1. MgBiSbSe4 [C2/m], +2% axial strain in the [100] direction: DFT (PBE) (remark: doubtful: the differences between the cells may be largely numerical noise or rounding) CBM effective mass 0.27 m0
2. HfSSe, 2D form: DFT (PBE) in-plane ⟨Y_2D⟩ 72.08 N/m
3. Mn2PdCo [Pmmm]: r2SCAN meta-GGA (remark: not the ground state; doubtful: it includes the strain energy of another functional's geometry) ΔE_f 0.17 eV/atom
4. NbN [P63mc]: DFT (PBEsol) volume 12.9 Å³ per atom; vs measured: NbN (Fm-3m): volume = 10.50 Å³/atom (diffraction)
5. LiMg2 [P63/mmc], +2% axial strain in the [0001] direction: PET-OMat-S (machine-learned potential) strain energy 1.469 meV atom⁻¹, uniaxial stress (tension positive) 1.066 GPa
6. HfNb2TiO8 [Cmm2], -1.5% axial strain in the [001] direction: DFT (PBEsol) cell parameter a 6.768 Å, unit-cell parameter b 6.765 Å, cell length c 6.034 Å, volumetric mass density 6.493 g/cm3, mean NN distance 2.009 Å, minimum distance from Hf to its nearest neighbors 2.063 Å
7. murashkoite (FeP): DFT (PBE) (remark: doubtful) mean density of states in a window of roughly ±0.2 eV centred on E_F 0.245 states/eV per atom
8. GaAlP2 [Pmc21]: DFT (PBEsol) volumetric mass density 3.245 g/cm3, mean NN distance 2.357 Å, cell parameter a 3.849 Å, unit-cell parameter b 6.660 Å, cell length c 6.332 Å, average P-site bond length (4 nearest neighbors) 2.362 Å
9. HfTaNb2N4 [P-6m2], P-6m2 order with 20% unlike pairs: PET-OMat-S (machine-learned potential) ΔE_f -1.25 eV/atom
10. Bi2TaSbO8 [Cm]: DFT (PBE) (remark: doubtful) hole eff. mass (directional harmonic avg.) 1.588 m0
11. LaPt3B [P6/mmm], +0.8% biaxial strain in the (0001) plane: DFT (PBE) volume 17.2 Å³ per atom
12. TaNb3As2N2 [Cm]: PET-OMAD-S (machine-learned potential) ΔE_f -0.81 eV/atom